Computed values

compound	symmetry	case	theory	bulk modulus B [GPa]	experiment
wurtzite gallium phosphide	-	-	DFT (LDA)	87	GaP (F-43m): bulk modulus = 88.7 GPa
6H-silicon carbide	P6$_{3}$mc	started as P63mc (form 2)	vdW-DF-cx	218	bulk modulus = 216.5 GPa (6H, ultrasonic)
PdFe$_{5}$	P$\bar{6}$m2	-	SevenNet-l3i5 (machine-learned potential)	164	-
ordered Cs$_{1.5}$K$_{0.5}$AgAs	Pm	-	PET-OMat-S (machine-learned potential)	13	-
TiZn$_{3}$	Pm$\bar{3}$m	on the lattice of VZn3	WC	165	-
potassium cadmium fluoride	Pm$\bar{3}$m	on the lattice of KZnF3	PET-OMat-S (machine-learned potential)	154	-
cadmium oxide	P4$_{2}$/mnm	-	PBE+D4	84	CdO (Fm-3m): bulk modulus = 140 GPa
Zr$_{2}$RhAuSn$_{2}$	R3m	-	DFT-PBEsol	133	-
hafnium oxide	P4$_{2}$/nmc	-	PET-OMat-S+D3(BJ) (machine-learned potential)	187	HfO2 (PbCl2 type, Pnma): bulk modulus = 340 GPa
ordered Ge$_{0.5}$Si$_{5.5}$C	R3m	-	PET-OMat-S (machine-learned potential)	94	-
rock-salt ZrN	Fm-3m	-	PW91	252	bulk modulus = 216 GPa (single crystal, from measured single-crystal elastic constants)
quaternary Heusler VMnCoAl	-	-	SevenNet-0 (machine-learned potential)	171	-
fluorite-type niobium dihydride	-	-	MACE-MPA-0 (machine-learned potential)	231	-
L12 ScGa3	Pm-3m	-	DFT-PBE	73	-
Li$_{2}$IrOsO$_{6}$	R$\bar{3}$	-	PET-OMat-S (machine-learned potential)	164	-
PbSiO$_{4}$	F$\bar{4}$3m	-	SevenNet-0 (machine-learned potential)	57	-